Compound, Symmetry, Functional, Remark, Formation energy [eV/atom], measured
SrZnOTe, No. 36, HSE06, -, -1.7, -
Rb₃K₃Cd₆As₅P, No. 157, HSE06, -, -0.5, -
MnP-type palladium monogermanide, -, r²SCAN, -, -0.4, -
YNiAl2, Cmcm, PBEsol, -, -0.7, -
AgBi₂O₃F, No. 11, PBEsol, -, -1.2, -
americium(III) chloride, No. 176, r²SCAN, doubtful: it includes the strain energy of another functional's geometry, -2.3, "formation enthalpy -978 kJ/mol, or -2.534 eV/atom (solution calorimetry)"
Ge3Si2C, I-4m2, r²SCAN, -, 0.4, -
CdHgIn₈Sb₈Se₂, No. 8, PET-OMat-S (machine-learned potential), -, -0.2, -
Fe5Co3B8, Pmm2, optB86b-vdW, doubtful: it includes the strain energy of another functional's geometry, -0.4, -
KTlO, No. 12, MACE-MPA-0 (machine-learned potential), -, -1.1, -
In2V2O7, C2/m, PBEsol, -, -2.1, -
Rb₃RhH₆, No. 225, PET-OMat-S+D3(BJ) (machine-learned potential), -, -0.4, -
VW₂, No. 139, PET-OMat-S (machine-learned potential), -, -0.1, -
Sc₂BiO, No. 129, mBEEF, doubtful: it includes the strain energy of another functional's geometry, -1.9, -
TiCoNiZn, No. 119, r²SCAN, -, -0.3, -
TiNb₂Mo₅, No. 139, r²SCAN, -, -0.1, -
Ca₃La₆BC₂Sn₃, No. 12, r²SCAN, -, -0.5, -
Pb₂CdSeTe₂, No. 44, HSE06, doubtful: it includes the strain energy of another functional's geometry, -0.5, -
Hf₃PAs, No. 63, MS0, doubtful: it includes the strain energy of another functional's geometry, -0.8, -
Hg3ZnSe4, I-42m, LDA, -, -0.3, -
InSnSe₃, No. 162, LDA, doubtful: it includes the strain energy of another functional's geometry, -0.3, -
PtInF6, C2/m, r2SCAN+rVV10, -, -1.9, -
AgInP₂Se₆, No. 163, PET-OMat-S (machine-learned potential), doubtful: it includes the strain energy of another functional's geometry, -0.2, -
HgZn₄S₂Te₃, No. 160, r²SCAN, -, -0.6, -